## LiAg₃Br₄ [I4̄2m, #121], Li-site Zn (Zn_Li), 1 in 4
HSE06 results
calculated widest gap in the density of states around E_F: 2.730 eV
calculated energy gap between occupied and unoccupied states: 0.000 eV

## Cd₇HgS₇Se [Cm, #8]
evGW0@r2SCAN results
calculated widest gap in the density of states around E_F: 1.583 eV
calculated energy gap between occupied and unoccupied states: 1.583 eV

## Ba₄Nb₂O₉ [P6₃/m, #176]
N12-SX results
calculated widest gap in the density of states around E_F: 5.285 eV
calculated energy gap between occupied and unoccupied states: 5.285 eV

## Ga₁₀Al₆PSe₁₃S₂ [P3m1, #156], far pair
B3LYP results
remark: doubtful: the moment doesn't fit the electron count, so bands are partly filled on this k-mesh
calculated widest gap in the density of states around E_F: 0.497 eV
calculated energy gap between occupied and unoccupied states: 0.000 eV
total spin magnetic moment of the cell: 1.5 Bohr magnetons
maximum spin magnetic moment on a single atom: 0.255 Bohr magnetons

## Tl2MoO4 [C2], Pb substituting for Tl (6-fold site), 1 in 8
HSE06 results
calculated widest gap in the density of states around E_F: 3.063 eV
calculated energy gap between occupied and unoccupied states: 0.673 eV
total spin magnetic moment of the cell: 1 Bohr magnetons
maximum spin magnetic moment on a single atom: 0.202 Bohr magnetons

## KSbO₃ [Fd3̄m, #227], Sb-site Ti (Ti_Sb), 1 in 8
r2SCANh results
calculated widest gap in the density of states around E_F: 2.466 eV
total spin magnetic moment of the cell: 1 Bohr magnetons
maximum spin magnetic moment on a single atom: 0.148 Bohr magnetons

## Tl₃FeCl₅ [Fmmm, #69], Tl-site Mn (Mn_Tl) (9-fold site), 1 in 12
HSE06 results
remark: doubtful
calculated widest gap in the density of states around E_F: 1.996 eV

## Cs3RbK2Bi2 [P3m1], Na substituting for Rb, 1 in 4
B3LYP results
calculated widest gap in the density of states around E_F: 0.846 eV
calculated energy gap between occupied and unoccupied states: 0.846 eV

## Ag₃TaSe₂Te₂ [Cmm2, #35], Te-site Br (Br_Te), 1 in 8
r2SCAN+D3(BJ)-ATM results
calculated widest gap in the density of states around E_F: 0.947 eV
calculated energy gap between occupied and unoccupied states: 0.500 eV

## Li₂PdTeO₆ [R3, #146], Te-site Br (Br_Te), 1 in 4
PBEsol results
calculated widest gap in the density of states around E_F: 0.892 eV
calculated energy gap between occupied and unoccupied states: 0.306 eV

## CsSnF3 [Pnma], neutral Cs vacancy, 40-atom cell
r2SCAN results
calculated widest gap in the density of states around E_F: 3.709 eV
calculated energy gap between occupied and unoccupied states: 0.000 eV

## YRhH₆ [R3̄m, #166], Y-site Er (Er_Y), 1 in 4
DD-r2SCANH results
remark: doubtful
calculated widest gap in the density of states around E_F: 1.970 eV

## ordered Mg₀.₂₅Zn₀.₇₅O [Cmmm, #65], neutral vacancy on the O sublattice (V_O) (next to 1 Mg and 5 Zn), 32-atom cell
AM05 results
remark: doubtful: the result may owe much to the strain of another method's geometry
calculated widest gap in the density of states around E_F: 1.229 eV
calculated energy gap between occupied and unoccupied states: 1.229 eV
experiment: Mg0.25Zn0.75O (alloy, P63mc): band gap 3.83 eV (film, optical absorption)

## Mg₂SiO₄ [Cmc2₁, #36], Mg-site Ir (Ir_Mg) (4-fold site), 1 in 12
N12 results
remark: doubtful
calculated widest gap in the density of states around E_F: 1.712 eV
experiment: undoped Mg2SiO4 (forsterite, Pnma): band gap 8.8 eV (298 K, approximate value)

## skippenite (Bi2Se2Te) [R-3m], Na substituting for Bi, 1 in 14
DD-RSH-CAM results
remark: doubtful: the k-mesh, or the interpolation on it, may be too coarse
calculated widest gap in the density of states around E_F: 1.089 eV
experiment: undoped Bi2Se2Te (alloy, R-3m): band gap 0.25 eV (ARPES at 10-80 K)

## Li₂NbVSe₄ [P6̄m2, #187]
PBEsol results
calculated widest gap in the density of states around E_F: 0.340 eV
calculated energy gap between occupied and unoccupied states: 0.340 eV

## ordered ZnSe₀.₇₅Te₀.₂₅ [Amm2, #38]
DD-RSH-CAM results
calculated widest gap in the density of states around E_F: 2.212 eV
calculated energy gap between occupied and unoccupied states: 2.212 eV

## Sr₂As [I4/mmm, #139]
PBEsol0 results
remark: doubtful
calculated widest gap in the density of states around E_F: 0.544 eV
calculated energy gap between occupied and unoccupied states: 0.544 eV

## TiSiC₂ [P6₃mc, #186], Si-site In (In_Si), 1 in 8
r2SCAN+rVV10 results
calculated widest gap in the density of states around E_F: 1.052 eV
calculated energy gap between occupied and unoccupied states: 0.000 eV

## MgPb₃Sn₂Te₆ [P1̄, #2]
DD-RSH-CAM results
calculated widest gap in the density of states around E_F: 0.759 eV
calculated energy gap between occupied and unoccupied states: 0.759 eV

## BaFeS₂O₈ [P3̄, #147], neutral Cu interstitial (Cuᵢ), 36-atom cell
HISS results
remark: doubtful
calculated widest gap in the density of states around E_F: 3.711 eV

## InGa₄BP₆ [P3m1, #156], neutral Ga-on-In antisite defect (Ga_In), 48-atom cell
r2SCANh results
calculated widest gap in the density of states around E_F: 1.107 eV
calculated energy gap between occupied and unoccupied states: 1.107 eV

## WMo₃S₄Se₄ [Pmm2, #25], Se-site Te (Te_Se) (next to 3 Mo), 1 in 8
TPSSh results
calculated widest gap in the density of states around E_F: 1.268 eV
calculated energy gap between occupied and unoccupied states: 1.268 eV

## NaAsS2 [Cc], P substituting for S (4-fold site), 1 in 16
MGGAC results
calculated widest gap in the density of states around E_F: 1.008 eV
calculated energy gap between occupied and unoccupied states: 0.675 eV
experiment: undoped NaAsS2 (P21/c): band gap 2.23 eV

## K4CdBr6 [R-3c], neutral Cu interstitial, 44-atom cell
DSH results
calculated widest gap in the density of states around E_F: 3.658 eV
calculated energy gap between occupied and unoccupied states: 2.171 eV
total spin magnetic moment of the cell: 1 Bohr magnetons
maximum spin magnetic moment on a single atom: 0.347 Bohr magnetons

## MgC₂ [P4₂/mnm, #136]
DD-r2SCANH results
calculated widest gap in the density of states around E_F: 4.820 eV
calculated energy gap between occupied and unoccupied states: 4.820 eV

## MgCd7O8 [P3m1]
HISS results
calculated widest gap in the density of states around E_F: 2.236 eV
calculated energy gap between occupied and unoccupied states: 2.236 eV

## La2PbSnO6 [R3]
HSE06 results
calculated widest gap in the density of states around E_F: 3.804 eV
calculated energy gap between occupied and unoccupied states: 3.804 eV

## LiSnBr3 [R3c], Al substituting for Sn, 1 in 8
DD-PBE0 results
calculated widest gap in the density of states around E_F: 2.801 eV
calculated energy gap between occupied and unoccupied states: 2.801 eV
total spin magnetic moment of the cell: 1 Bohr magnetons
maximum spin magnetic moment on a single atom: 0.338 Bohr magnetons

## Rb₄Ag₂As₂SeS₇ [P1, #1], middle pair
PBEsol results
calculated widest gap in the density of states around E_F: 1.178 eV
calculated energy gap between occupied and unoccupied states: 1.178 eV

## Gd₃YO₆ [R3̄, #148], O-site N (N_O) (site 2 of 2), 4.17% N
PBEsol results
remark: doubtful
calculated widest gap in the density of states around E_F: 2.200 eV
calculated energy gap between occupied and unoccupied states: 0.267 eV

## Cd3Zn2S2Te3 [Cm], neutral S vacancy (next to 3 Cd and 1 Zn), 30-atom cell
HSE06 results
calculated widest gap in the density of states around E_F: 1.156 eV
calculated energy gap between occupied and unoccupied states: 1.156 eV